How well do first-principles methods describe LiLuS2 (R-3m)?

### Lattice constant a
| source | value | notes |
|---|---|---|
| HSE06 | 3.826 Å | calculated |
| PBEsol | 3.779 Å | calculated |
| r²SCAN | 3.818 Å | calculated |
| experiment | 3.813 Å | - |

### Lattice constant c
| source | value | notes |
|---|---|---|
| HSE06 | 18.41 Å | calculated |
| r²SCAN | 18.44 Å | calculated |
| PBEsol | 18.17 Å | calculated |
| experiment | 18.41 Å | α-NaFeO2 type, X-ray diffraction |